First-principles data

HfSe2 in Pnma / DFT-r2SCAN (remark: without LO-TO splitting) / maximum zone-center phonon frequency (no LO-TO splitting) 220 cm-1
NiPt2Zn in P4/mmm / DFT-PBEsol (remark: without LO-TO splitting) / maximum zone-center phonon frequency (no LO-TO splitting) 238 cm-1
Ag2NaAsSe4 in I-4 / DFT-HSE06 / enthalpy of formation -0.33 eV/atom
Sn2Si in P3m1 / SCAN (remark: doubtful: it includes the strain energy of another functional's geometry) / enthalpy of formation 0.16 eV/atom
GeTiN2O in I4mm / AM05 / hole effective mass (harmonic mean over directions) 0.659 m_e
Gd3ScO in Pm-3m / SevenNet-0 (machine-learned potential) (remark: not the ground state; without LO-TO splitting) / maximum zone-center phonon frequency (no LO-TO splitting) 159 cm-1
Ti4In3 in P6/mmm / DFT-HSE06 (remark: without LO-TO splitting) / maximum zone-center phonon frequency (no LO-TO splitting) 277 cm-1
rock-salt PbTe, uniaxially strained by +1.2% along [111] / DFT-PBEsol (remark: without LO-TO splitting) / maximum zone-center phonon frequency (no LO-TO splitting) 45 cm-1; vs experiment: unstrained PbTe (Fm-3m): highest zone-centre phonon 31.69 cm⁻¹ (300 K, zone-centre TO phonon)